Computed values

Task: estimate the r2SCAN, against HSE06's band edges result for N incorporated on the O sublattice in GaGeO3 (P-31m, #162).
Answer: defect donor level below the conduction band edge 3.45 eV, deepest defect level measured from the nearest band edge 1.91 eV, acceptor ionisation energy (EA − EV) 2.02 eV, classical carrier capture barrier ΔEb 0.31 eV and peak position of the acceptor luminescence band 1.08 eV

Q: What does r2SCAN meta-GGA give for the (11-20) face of AgCuGa2O4 (P-6m2, #187) (remark: on (11−20), with the saddle 0.70 eV below the gas)?
A: The kinetic barrier to dissociative adsorption of NH3 gas with the r2SCAN meta-GGA is 0.00 eV.

Task: estimate the r2SCAN meta-GGA result for Sc16InGe15O56 (R-3m, #166).
Answer: ΔEf -2.73 eV atom⁻¹

Q: What does r2SCAN meta-GGA give for CsGd2Ag3Te5 (Cmcm)?
A: The mean atomic volume is 32.0 Å3/atom.
Experimentally, CsGd2Ag3Te5 (Cmcm) has a volume of 31.20 Å³/atom (293 K, diffraction).

Q: What does r2SCAN+rVV10 give for the (110) face of BeGeAs2 (I-42d, #122)?
A: The electron affinity (semilocal DFT) is 4.38 eV and the semilocal ionisation potential IP = E_vac − EV is 5.20 eV.

Q: What does r2SCAN meta-GGA give for Nb2PdBe3 (P63/mmc)?
A: The ρ is 7.03 g/cm³, the energy above the convex hull of competing phases is 46 meV atom⁻¹, the cohesive energy Ec is 5.00 eV atom⁻¹ and the N(EF) is 0.66 per eV per atom.

Q: What does r2SCAN+rVV10 give for OsSbTe (P-1, #2) (NM calculation)?
A: The ρ is 10.90 g/cm³ and the cohesive energy Ec is 4.71 eV atom⁻¹.
In the lab, OsSbTe (arsenopyrite type, P21/c) shows a density of 10.96 g/cm³ (298 K, X-ray density).

Task: estimate the r2SCAN+rVV10 result for rhombohedral C60 polymer (carbon).
Answer: incompressibility 56 GPa
Experiment gives C (diamond, Fd-3m) a bulk modulus of 442 GPa (ultrasonic measurement).

Task: estimate the r2SCAN meta-GGA result for the (111) surface of Ag7PbCr8Hf8S32 (Fmm2).
Answer: surface formation energy 0.64 J/m^2

Task: estimate the r2SCAN meta-GGA result for the (111) face of Nb6PtCu (Pm-3, #200).
Answer: E_ads(H) from r2SCAN -1.277 eV

Task: estimate the r2SCAN meta-GGA result for Sr7CaCr8O32 (P1).
Answer: ρ 3.87 g/cm³, energy above the convex hull of competing phases 5 meV atom⁻¹ and cohesive energy Ec 5.32 eV atom⁻¹

Q: What does r2SCAN meta-GGA give for the (301) surface of Ti2WB2 (P4/mbm)?
A: The surface formation energy is 3.28 J/m^2.

Q: What does r2SCAN+rVV10 give for Y4AlSe3 (Pm-3m, #221)?
A: The total magnetic moment per atom is 0.00 μ_B/atom.

Q: What does r2SCAN meta-GGA give for the (010) face of GdCuZn2 (Cmcm, #63) (remark: on (010), next to Gd and Zn)?
A: The r2SCAN dissociative adsorption energy of CH4 (adjacent fragments) is -0.26 eV.

Task: estimate the r2SCAN+rVV10 result for Gd5Y3O12 (I2_12_12_1, #24) (remark: the magnetic order is undecided).
Answer: maximum on-site magnetic moment 6.85 Bohr magnetons, saturation magnetization 0.27 T and ferromagnetic stabilization energy relative to the lowest competing magnetic order -4 meV per magnetic atom

Task: estimate the r2SCAN meta-GGA result for Mn4Ta2O9 (P-3c1, #165).
Answer: total magnetic moment per atom 0.00 μ_B/atom

Task: estimate the r2SCAN+U result for a neutral O vacancy in Mn2V3O8 (C2/m).
Answer: change in total supercell magnetisation on introducing a vacancy 2 Bohr magnetons

Task: estimate the r2SCAN meta-GGA result for the (100) face of SrGe3 (I4/mmm, #139).
Answer: ΔE_ads of undissociated H2 at the r²SCAN level -0.14 eV

Q: What does DFT (PBEsol) give for ThPdSi (P6_3mc, #186)?
A: The ρ is 9.85 g/cm³, the energy above the convex hull of competing phases is -20 meV atom⁻¹ and the N(EF) is 0.43 per eV per atom.

Q: What does the study of a defect (r2SCAN+rVV10, against HSE06's band edges) give for F in an interstitial position in Mg2CdSeS2 (Cmc2_1, #36)?
A: The formation energy of the defect with the Fermi level at mid-gap, under growth conditions that favour it is 1.04 eV and the ΔEf of the interstitial (EF at mid-gap, μ of the pure element) is -3.13 eV.

Task: estimate the r2SCAN meta-GGA result for Ba2Zn(PO4)2 (P21/c).
Answer: shear modulus μ 22 GPa and elastic modulus 59 GPa

Task: estimate the r2SCAN meta-GGA result for the (100) surface of Sc2ZrO (Cmmm).
Answer: surface formation energy 1.30 J/m^2

Task: estimate the r2SCAN meta-GGA result for Zn in an interstitial position in ordered TiGe1.5Si0.5 (Pmma, #51).
Answer: Zn binding energy (one added atom) -3.48 eV, intercalation voltage for one added Zn atom -1.74 V, lattice volume expansion due to a single zinc interstitial 21.3 Å^3 and total magnetic moment of the cell with one extra Zn atom relative to the pristine cell 0.00 Bohr magnetons

Q: What does r2SCAN meta-GGA give for Zr3Ti2Si3 (P6_3/mcm, #193)?
A: The bulk resistivity times mean free path, ρ0λ is 31.0 10⁻¹⁶ Ω m², the ρλ along the best axis is 28.4 10⁻¹⁶ Ω m², the worst-axis ρλ product is 37.8 10⁻¹⁶ Ω m² and the net transport spin polarization along the majority-spin direction is 0.00 %.